{"formula": "Ni(OH)2", "sg": "Pmn21", "xc": "a study of an altermagnet's splitting in HSE06 (with r²SCAN+U+rVV10's k-mesh correction)", "remark": "from a coarse k-mesh", "average altermagnetic spin splitting (HSE06) [eV]": 0.075}
{"formula": "LuBiF6", "sg": "P-6", "xc": "HSE", "ΔE_f [eV atom⁻¹]": -3.31}
{"formula": "K3Sc2Bi3", "sg": "Pmmn", "xc": "r²SCAN", "magnetization M [μB per atom]": 0.00}
{"formula": "RbFeCl4", "sg": "I41/a", "lab value": "RbFeCl4 (Pnma): volume 31.08 Å³/atom (293 K, diffraction)", "xc": "r²SCAN+rVV10", "mean atomic volume [Å³ per atom]": 29.9}
{"formula": "Cs5CoCl4F4", "sg": "Cmmm", "xc": "r²SCAN", "computed E_g (direct) [eV]": 1.16}
{"formula": "SbO(PO4)", "sg": "C2/c", "xc": "GGA-PBE", "ΔE_f [eV atom⁻¹]": -1.72}
{"formula": "LiSbO3", "sg": "C2/c", "xc": "r²SCAN", "magnetization M [μB per atom]": 0.00}
{"formula": "LiMnAlF7", "sg": "Cc", "xc": "r²SCAN+U", "computed energy band gap [eV]": 1.88}
{"formula": "K2CuAlP2", "sg": "Ibam", "xc": "r²SCAN", "ΔE_f [eV atom⁻¹]": -0.56}
{"formula": "CdThBr6", "sg": "P-31c", "xc": "r²SCAN+D4", "computed E_g (direct) [eV]": 4.06}
{"formula": "LiMg3(PO4)(P2O7)", "sg": "Pnma", "xc": "r²SCAN", "magnetization M [μB per atom]": 0.00}
{"formula": "Dy3Au8In5", "sg": "Pm-3m", "xc": "GGA-PBE", "remark": "4f moments left out", "magnetization M [μB per atom]": 0.00}
{"formula": "TlLuS2", "sg": "R-3m", "xc": "HSE06+D3", "mean atomic volume [Å³ per atom]": 24.1}
{"formula": "Cs3Hf2F11", "sg": "I4/mmm", "xc": "r²SCAN", "magnetization M [μB per atom]": 0.00}
{"formula": "CuNiMnO4", "sg": "Imma", "xc": "r²SCAN+U", "maximum on-site magnetic moment [μ_B]": 2.75, "μ_0M_s [T]": 0.66, "abs(P(E_F)) [%]": 100, "energy by which FM order is favored over the best competing order [meV per magnetic atom]": 9}
{"formula": "LiFeSiO4", "sg": "Pc", "xc": "r²SCAN+U", "maximum on-site magnetic moment [μ_B]": 3.84, "μ_0M_s [T]": 0.00, "energy by which FM order is favored over the best competing order [meV per magnetic atom]": -2}
{"formula": "α-Sm", "lab value": "density 7520 kg/m³ (α, 293 K)", "xc": "optB86b-vdW", "mass per unit volume [g/cm3]": 7.71, "energy above the convex hull of competing phases [meV/atom]": 0, "Fermi-level density of states [per eV per atom]": 1.20}
{"formula": "AgInS2", "sg": "R-3m", "xc": "r²SCAN+rVV10", "ΔE_f [eV atom⁻¹]": -0.55}
{"formula": "Ti2NCl2", "sg": "P-3m1", "xc": "r²SCAN+rVV10", "mass per unit volume [g/cm3]": 3.96, "energy above the convex hull of competing phases [meV/atom]": -30, "E_coh per atom [eV atom⁻¹]": 5.42, "Fermi-level density of states [per eV per atom]": 0.31}
{"formula": "γ-Ag3SI", "lab value": "Ag3SI (β, Pm-3m): density 6.86 g/cm³ (single crystal, measured density)", "xc": "r²SCAN+D4", "mass per unit volume [g/cm3]": 6.92, "energy above the convex hull of competing phases [meV/atom]": 24}
{"formula": "Cs2CrF4", "sg": "P4/mmm", "xc": "HSE", "computed E_g (direct) [eV]": 4.27, "mass per unit volume [g/cm3]": 3.64}
{"formula": "LuNiC2", "sg": "Amm2", "xc": "r²SCAN", "magnetization M [μB per atom]": 0.00}
{"formula": "Ca2Mn5Sn3", "sg": "I4/mmm", "xc": "r²SCAN", "remark": "the magnetic order is undecided", "maximum on-site magnetic moment [μ_B]": 3.98, "μ_0M_s [T]": 0.00, "abs(P(E_F)) [%]": 0.0, "energy by which FM order is favored over the best competing order [meV per magnetic atom]": -136.6}
{"formula": "HgCl", "sg": "Fdd2", "lab value": "Hg2Cl2 (I4/mmm): formation enthalpy -265.22 kJ/mol (298 K)", "xc": "r²SCAN+rVV10", "ΔE_f [eV atom⁻¹]": -0.72}